Simulation summary

## rhombohedral Zn2PI (space group R3m, no. 160)
PBE+D3(BJ) results
lowest zone-centre optic mode frequency (negative when imaginary): 45.55 cm^-1

## (100) monoclinic W3Mo2Si10 surface (space group C2/m, no. 12), 8.3 Å thin film
GGA-PBE results
remark: doubtful: it includes the strain energy of another functional's geometry
surface formation energy: 2.41 J/m^2

## tetragonal Si3Ge (space group P-4m2, no. 115)
PET-OMat-S (machine-learned potential) results
compression modulus: 80 GPa

## rhombohedral CuCrS2 (copper chromium disulfide) (space group R3m, no. 160)
GGA-PBE results
largest atomic spin magnetic moment: 3.037 μB
observed: ordered moment 2.37 μB (for Cr, by neutron diffraction)

## GeSc2Se2Te2 (space group Imm2), (100) surface, 8.4 Å film
optB88-vdW results
E_vac − E_VBM: 4.52 eV

## bcc Fe (space group Im-3m), (111) surface, 9.8 Å film
GGA-PBE results
surface formation energy: 2.77 J/m^2
observed: Fe (Im-3m): mean surface energy 1.95 J/m²

## Hf6NiSb2 (space group P-62m), Bi substituting for Sb, 25% Bi
r²SCAN results
near-Fermi-level density of states (DOS, window half-width ≈ 0.4 eV): 0.565 states/eV per atom

## B1 silver chloride, lead substituting for silver, sublattice concentration 1/16
GGA-PBEsol results
remark: doubtful
energy of substitution: 0.04 eV

## (001) NaCl-type rubidium bromide surface, 10.2 Å thin film
DFT-LDA results
E_vac − E_VBM: 5.74 eV

## tetragonal LaOBiS2 (space group P4/nmm, no. 129), 2D form, N = 2 layers
PBE+D3(BJ) results
E_vac − E_VBM: 5.15 eV

## GaAl3Sb2As2 (space group Amm2)
revPBE results
remark: doubtful
me*: 0.08 m_0

## cubic Ag (silver) (space group Fm-3m, no. 225), (111)-oriented surface, 7.2 Å thin film
GGA-PBE results
electron work function: 4.59 eV
observed: work function 4.6 eV (single crystal, (111) face, UPS secondary electron cutoff)

## Mo3CrN4 (space group P-3m1), (10-10) surface, 4.9 Å film
SevenNet-l3i5 (machine-learned potential) results
surface formation energy: 1.13 J/m^2

## tetragonal SnO2 (tin dioxide) (space group I4/m, no. 87)
rigid-ion Morse (force field) results
V/N: 15.1 Å³ per atom
observed: SnO2 (P42/mnm): volume 11.92 Å³/atom (diffraction)

## marshite (copper(I) iodide), (110)-oriented surface, 10.6 Å thin film
r2SCAN+D3(BJ) results
E_vac − E_VBM: 4.80 eV
observed: CuI (F-43m): ionisation energy 5.2 eV

## Al3BN4 (space group P-42m), neutral Al-on-B antisite, under +2.4% of biaxial strain in the (001) plane, 32-atom cell
HSE06@PBE results
theoretical max. energy gap near EF: 4.245 eV
theoretical energy gap between occupied and unoccupied states: 4.245 eV

## trigonal NbMoCN (space group P3m1, no. 156), tungsten substituting for niobium, sublattice concentration 1/9
GGA-PBEsol results
near-Fermi-level density of states (DOS, window half-width ≈ 0.4 eV): 0.305 states/eV per atom

## sellaite (magnesium fluoride), oxygen substituting for fluorine, (001)-oriented, in-plane biaxial strain of +1.5%, 1 of 16 sites doped
PBE0@PBE results
remark: doubtful
theoretical max. energy gap near EF: 5.121 eV
observed: undoped MgF2 (P42/mnm): band gap 12.0 eV

## InGaAs2 (space group P3m1), (11-20) surface, 8.3 Å film
HSE results
theoretical Eg (direct): 1.887 eV
observed: bulk Ga0.5In0.5As (alloy, F-43m): band gap 0.75 eV

## (10-10) WZ indium phosphide surface, 14.4 Å thin film
PBE+rVV10L results
CBM depth below vacuum: 4.18 eV
observed: InP (cubic, F-43m): electron affinity 4.38 eV

## rocksalt scandium nitride (space group Fm-3m, no. 225)
GGA-PBE results
remark: doubtful: it includes the strain energy of another functional's geometry
enthalpy of formation: -1.95 eV/atom
observed: formation enthalpy -75 kcal/mol (298 K)

## monoclinic HfSeTe (space group P2/m, no. 10), 2D form, 1 ML
DFT-LDA results
electron work function: 5.12 eV

## monoclinic HfZrSe4 (space group P2_1/m, no. 11), 2D form, 1 ML
HSE06@PBE results
CBM depth below vacuum: 4.66 eV

## 1T-tantalum disulfide, 2D form, N = 5 layers
rVV10 results
electron work function: 5.21 eV
observed: TaS2 (P-3m1): work function 5.2 eV

## monoclinic ZrSnSe4 (space group P2/m, no. 10), 2D form, N = 2 layers
DFT-LDA results
electron work function: 6.07 eV

## cubic perovskite cesium cadmium fluoride (space group Pm-3m, no. 221), neutral cesium vacancy, 40 atoms per supercell, pure elements as reference
PET-OMat-S+D3(BJ) (machine-learned potential) results
formation energy: 5.73 eV

## (001) monoclinic hafnium oxide surface (space group P2_1/c, no. 14), 7.8 Å thin film
GGA-PBEsol results
mean nearest-neighbour distance: 1.988 angstrom
slab thickness between the outermost nuclei: 7.175 angstrom
separation of the closest pair of atoms: 1.967 angstrom

## LuOs2Si2 (space group I4/mmm), (100) surface, 8.2 Å film
GGA-PBE results
electron work function: 4.59 eV

## rhombohedral Zr3CN (space group R3c, no. 161), neutral zirconium vacancy, 30 atoms per supercell, pure elements as reference
r²SCAN results
formation energy: 4.30 eV

## hexagonal CrMoN2 (space group P6_3/mmc, no. 194)
GGA-PBE results
remark: doubtful
elastic stiffness c33: 774.6 GPa
elastic stiffness c44: 208.5 GPa
Poisson's ratio (Voigt–Reuss–Hill average): 0.248
polycrystalline longitudinal elastic wave velocity vl: 8.845 km s⁻¹
polycrystalline transverse sound velocity: 5.116 km s⁻¹
Debye temperature from elastic wave velocities: 809.9 K

## CuPt-ordered GaAlAs2
PET-MAD-S 1.6 (machine-learned potential) results
V/N: 22.9 Å³ per atom

## (11-20) rhombohedral HgInAlO4 surface (space group R3m, no. 160), 6.7 Å thin film
GGA-PBE results
surface formation energy: 0.53 J/m^2